Simulation summary

1. KBiO2 [#166]: r²SCAN mean electron mass 0.37 electron masses
2. SrEu3O4 [Pm-3m]: GGA-PBE shear modulus (Hill average) 61.66 GPa, Young's modulus (Hill average) 151.3 GPa, elastic constant C11 187.4 GPa, elastic constant C12 44.96 GPa, elastic constant C44 56.02 GPa, largest spin moment on one atom 6.597 μB
3. Ga3AlB2N6 [#38]: rev-vdW-DF2 mean electron mass 0.35 electron masses
4. TaNbRu6 [P4/mmm]: PET-MAD-S 1.6 (machine-learned potential) lowest optical phonon at the zone centre (negative if imaginary) 100.2 cm⁻¹
5. rock-salt titanium mononitride, +3% (001) biaxial strain, out-of-plane dimension fixed: GFN1-xTB (tight binding) (remark: without LO-TO splitting) top optical phonon 275 cm⁻¹
6. GaAlO3 [#160]: r²SCAN mean electron mass 0.31 electron masses
7. CdZnIn4O8 [F-43m]: MACE-MPA-0 (machine-learned potential) volume 14 Å³ per atom
8. ZrCl4 (zirconium(IV) chloride) [#13]: optB88-vdW mean electron mass 2.59 electron masses
9. Pb2ZrSiO6 [#38]: GGA-PBE hole mass (harmonic mean over directions) 0.522 m_e
10. Ga2AlSbAs2 [#44]: r²SCAN hole mass (harmonic mean over directions) 0.136 m_e
11. InAl2N3 [#8], biaxially strained by -1.2% in the (010) plane: GGA-PBE energy relative to the unstrained cell 3.783 meV/atom, mean in-plane stress, positive in tension -4.008 GPa
12. VO2Br [P4/mmm]: GGA-PBE density of states within about 0.2 eV of the Fermi level 0.237 states/eV per atom, mean Fermi velocity 2.810 10⁵ m/s
13. Pb2Si2CGe3 [#35], in the Sn2Si2CGe3 lattice: r²SCAN density of states within about 0.4 eV of the Fermi level 0.049 states/eV per atom
14. FeNbO2Se2 [#65]: SCAN (remark: not the ground state) net moment 0.7 μB per atom
15. Ge5SSeTe3 [#8]: HSEsol calculated smallest direct gap 0.949 eV
16. Ge9Si [#119], shear strain of +3.6% between the [001] and [100] directions: PET-MAD-S 1.6 (machine-learned potential) (remark: without LO-TO splitting) top optical phonon 389 cm⁻¹
17. Fe2Mn [#139], uniaxial [110] strain of -4.5%: GGA-PBEsol (remark: doubtful) volume 10 Å³ per atom
18. VTaC2 [P4/mmm]: SevenNet-l3i5 (machine-learned potential) bulk modulus 318 GPa
19. InAl4N5 [#166], -2.25% (0001) biaxial strain, out-of-plane dimension fixed: GGA-PBEsol static permittivity 19
20. Ga5N2P2As [R3m], +2% uniaxial strain along [0001]: PET-MAD-S 1.6 (machine-learned potential) volume 17 Å³ per atom
21. Au2BiSbS4 [#9]: HSE calculated smallest direct gap 2.340 eV
22. CdCl2-type cadmium(II) bromide [#166]: GGA-PBEsol calculated smallest direct gap 2.797 eV [measured: band gap 4.47 eV]
23. NaSnP [#186]: GGA-PBE (remark: without LO-TO splitting) top optical phonon 308 cm⁻¹
24. ZrRuC [#189]: vdW-DF (remark: doubtful: it includes the strain energy of another functional's geometry) energy of formation -0.3 eV per atom
25. PdNi3Si4 [#6]: GGA-PBE energy of formation -0.5 eV per atom
26. Zn3CdS2SeTe [#8], biaxially strained by +1.5% in the (001) plane: DFT-LDA calculated band gap 0.3 eV
27. rock-salt LaP [Fm-3m]: GGA-PBEsol volume 27 Å³ per atom [measured: volume 27.34 Å³/atom (diffraction)]
28. KCuTiN2 [P-4m2], -0.5% biaxial strain in the (001) plane: DFT-LDA volume 15 Å³ per atom
29. ZrNbO4 [#11]: GGA-PBE volume 11 Å³ per atom
30. SrPbNd4O8 [#38], biaxially strained by +1.5% in the (010) plane: GGA-PBE longest distance from Pb to its first shell of neighbours 2.382 Å, strain normal to the (010) plane -0.657 %
31. LaYO3 (lanthanum yttriate) [#164], shear strain of +3.38% between the [11-20] and [1-100] directions: GGA-PBE energy relative to the unstrained cell 1.952 meV/atom, shear stress 1.217 GPa
32. CSi3O8 [Cmmm]: SevenNet-0+D3(BJ) (machine-learned potential) energy of formation -1.9 eV per atom